L12 Ni3Sn (space group Pm-3m), -0.8% uniaxial strain along [001] by DFT (r2SCAN) → lowest zone-center optical phonon frequency (negative if imaginary) 146.9 cm-1
La2AuSb (space group P4/mmm, #123) by AM05 → lowest zone-center optical phonon frequency (negative if imaginary) 30.23 cm-1
InAl7N5AsP2 (space group Pm, #6), uniaxially strained by -2% along [010] by PET-OMAD-S (machine-learned potential) → lowest zone-center optical phonon frequency (negative if imaginary) 73.08 cm-1
cubic rubidium fluorosilicate by DFT (r2SCAN) → lowest zone-center optical phonon frequency (negative if imaginary) 84.70 cm-1, mean phonon thermal conductivity κ_ph at a temperature of 300 K 1.462 W m⁻¹ K⁻¹, orientation-averaged phonon thermal conductivity at 300 K for isotopically pure material 1.466 W m⁻¹ K⁻¹
B19 WIr (space group Pmma, #51) by optB88-vdW → lowest zone-center optical phonon frequency (negative if imaginary) 91.10 cm-1
InGa2AlO6 (space group R-3, #148), +0.75% equibiaxial strain in (0001) by DFT (PBEsol) → lowest zone-center optical phonon frequency (negative if imaginary) 113.4 cm-1, average ε_∞ 4.139, directionally averaged long-wavelength refractive index 2.034, extraordinary minus ordinary refractive index -0.180
chalcopyrite silver gallium telluride by optB88-vdW → lowest zone-center optical phonon frequency (negative if imaginary) 22.49 cm-1
Co3Cu (space group I4/mmm, #139) by DFT (r2SCAN) → lowest zone-center optical phonon frequency (negative if imaginary) 175.9 cm-1
BaTiN2 (space group I-42d, #122), at 20 gigapascals by DFT (r2SCAN) → lowest zone-center optical phonon frequency (negative if imaginary) 87.95 cm-1, average ε_∞ 7.436, directionally averaged long-wavelength refractive index 2.727, extraordinary minus ordinary refractive index -0.253
In2NP (space group P3m1), +0.75% biaxial strain in the (0001) plane by SevenNet-0+D3(BJ) (machine-learned potential) → lowest zone-center optical phonon frequency (negative if imaginary) 23.83 cm-1
TiMoC (space group R-3m, #166) by DFT (PBEsol) → lowest zone-center optical phonon frequency (negative if imaginary) 60.33 cm-1
Zn2Ge2Bi3As (space group C2, #5) by hybrid DFT (HSE06) → lowest zone-center optical phonon frequency (negative if imaginary) 38.43 cm-1
HfTiSi (space group P4/nmm, #129) by DFT (r2SCAN) → lowest zone-center optical phonon frequency (negative if imaginary) 109.4 cm-1
LaLuV2O8 (space group I-4m2, #119) by HISS → lowest zone-center optical phonon frequency (negative if imaginary) 94.13 cm-1
MgZn3Se2Te2 (space group P3m1, #156), at 2 gigapascals by hybrid DFT (HSE06) → lowest zone-center optical phonon frequency (negative if imaginary) 29.03 cm-1
SrAg2GaGe (space group I4mm, #107) by DFT (r2SCAN) → lowest zone-center optical phonon frequency (negative if imaginary) 51.61 cm-1
SnTiS2Se2 (space group P3m1, #156), at 6 gigapascals by rVV10 → lowest zone-center optical phonon frequency (negative if imaginary) 25.72 cm-1
Ta2RuN (space group P-6m2) by HSEsol → lowest zone-center optical phonon frequency (negative if imaginary) -149.3 cm-1
STO (space group R-3, #148) by DFT (r2SCAN) → lowest zone-center optical phonon frequency (negative if imaginary) 135.0 cm-1, average ε_∞ 4.293, directionally averaged long-wavelength refractive index 2.072, extraordinary minus ordinary refractive index -0.200; vs lab value: SrTiO3 (Pm-3m): electronic permittivity = 5.8 (powder, infrared reflectivity fit), refractive index = 2.3977 (at 610 nm); SrTiO3 (phase not stated): size of the birefringence = 0.0024 (single crystal, fully 18O-substituted, approximate low-temperature maximum, under 1.40 kV/cm along [110], rotating analyzer)
Rb2SrCd2S4 (space group C2/m, #12), ε_biax = +2% in the (001) plane, all other strains zero by DFT (r2SCAN) → lowest zone-center optical phonon frequency (negative if imaginary) 41.18 cm-1, average ε_∞ 3.997, directionally averaged long-wavelength refractive index 1.999
wurtzite cadmium selenide (space group P63mc, #186), uniaxially strained by +1.5% along [11-20] by DFT (r2SCAN) → lowest zone-center optical phonon frequency (negative if imaginary) 33.97 cm-1
Sn2SSeTe2 (space group P3m1, #156) by vdW-DF-cx → lowest zone-center optical phonon frequency (negative if imaginary) 26.69 cm-1
Al5NP3As (space group Imm2) by GFN1-xTB (tight binding) → lowest zone-center optical phonon frequency (negative if imaginary) 61.96 cm-1
Mn2CoSn (space group F-43m, #216), uniaxially strained by -1.2% along [111] by DFT (r2SCAN) → lowest zone-center optical phonon frequency (negative if imaginary) 140.5 cm-1
TiNi2Pb (space group Fm-3m, #225) by MACE-MPA-0 (machine-learned potential) → lowest zone-center optical phonon frequency (negative if imaginary) 91.74 cm-1
Cu2Ga2STe3 (space group C2), +1% biaxial strain in the (001) plane by DFT (r2SCAN) → lowest zone-center optical phonon frequency (negative if imaginary) 63.87 cm-1
tetragonal zircon BiVO4 (space group I41/amd), +1.6% uniaxial strain along [100], other dimensions held by DFT (PBEsol) → lowest zone-center optical phonon frequency (negative if imaginary) 65.44 cm-1
BaVNiAs2 (space group I-4m2), on the lattice of BaVNiP2 by DFT (PBEsol) → lowest zone-center optical phonon frequency (negative if imaginary) 106.5 cm-1
AgSiP (space group R3m, #160) by DFT (PBEsol) → lowest zone-center optical phonon frequency (negative if imaginary) 79.17 cm-1
C11b Cr2Al (space group I4/mmm, #139), +1.6% equibiaxial strain in (110) by DFT (PBEsol) → lowest zone-center optical phonon frequency (negative if imaginary) 206.8 cm-1
CoIr2Si6 (space group P-3m1, #164) by DFT (PBEsol) → lowest zone-center optical phonon frequency (negative if imaginary) 56.84 cm-1, phonon resistivity ρ_ph perpendicular to c at T = 300 K 19.00 uOhm cm, c-axis ρ_e-ph at 300 K 39.10 uOhm cm, electron-phonon coupling strength λ 0.613, 300 K electron mean free path 5.932 nm
Nb2Mo3 (space group R-3m, #166), at 4 gigapascals by hybrid DFT (HSE06) → lowest zone-center optical phonon frequency (negative if imaginary) 211.1 cm-1